First-principles data

Formula; Space group; System; Theory; Remark; Result; experiment
hafnium ruthenium phosphide HfRu2P2; I4/mmm, #139; -; PBEsol; -; "density of electronic states g(E) within roughly 0.2 eV on either side of the Fermi level 0.338 states/eV per atom; polycrystalline shear modulus in the Voigt-Reuss-Hill approximation 95.38 GPa; isotropic Young's modulus in the Voigt–Reuss–Hill (VRH) scheme 252.3 GPa; c11 384.1 GPa; c12 148.5 GPa; c13 164.2 GPa"; -
BaAg2SiS4; I222; -; r²SCAN; without LO-TO splitting; maximum zone-center phonon frequency (no LO-TO splitting) 510 cm⁻¹; -
ordered PbGe0.5Sn0.5; Pmm2, #25; -; rev-vdW-DF2; -; calculated bandgap 0.00 eV; -
ordered BaS0.25Se0.75; Cmmm, #65; +2.4% biaxial (100) strain at constant perpendicular cell length; PBEsol; without LO-TO splitting; maximum zone-center phonon frequency (no LO-TO splitting) 165 cm⁻¹; -
ordered Ba2Si0.5Ge0.5Te2Se2; Pm, #6; -; PBEsol; -; mean atomic volume 32.6 Å3/atom; -
lutetium telluride LuTe; P-6m2, #187; -; SCAN; -; calculated bandgap 0.00 eV; -
ordered Cd0.8Zn0.2S0.8Se0.2; R3m, #160; -; PBEsol; -; E_form -0.65 eV atom⁻¹; -
ordered Si0.5Ge0.25Sn0.25; Cm, #8; -; HSE12s; -; calculated bandgap 0.28 eV; -
Na2FrAsS4; I-42m, #121; -; PBEsol; -; low-frequency dielectric constant 7.5; -
MgGeN2; R-3m, #166; (10-10) biaxial strain, ε = -2%; PBEsol; -; calculated bandgap 2.45 eV; MgGeN2 (Pna21): band gap 4.28 eV (film, optical transmittance)
hafnium nickel silicide HfNiSi2; P4/nmm, #129; -; PBEsol; -; K0 150 GPa; -
zirconium nitride Zr3N2; R-3m, #166; -; r²SCAN; -; wavenumber of the lowest-lying optical phonon at the Brillouin zone centre (negative if imaginary) 101.0 cm⁻¹; -
La2AsBr2; C2/m, #12; -; vdW-DF-cx; -; density of electronic states g(E) within roughly 0.4 eV on either side of the Fermi level 0.329 states/eV per atom; -
ScIn2N3; P-3m1; -1% biaxial strain in the (0001) plane; HSE06; -; calculated Eg^dir 2.272 eV; -
yttrium scandium aluminum nitride YScAl2N4; C2/m, #12; +4.5% biaxial (001) strain at constant perpendicular cell length; r²SCAN; doubtful: two programs disagree under PBEsol; longest Al bond length in the first coordination shell 2.337 Å; -
orthorhombic tridymite (SiO2); C222_1, #20; (100) biaxial strain, ε = +1%; PET-OMAD-S+D3(BJ) (machine-learned potential); -; "E(ε) − E(0) 0.784 meV/atom; mean in-plane normal stress in the tension-positive convention 0.859 GPa"; -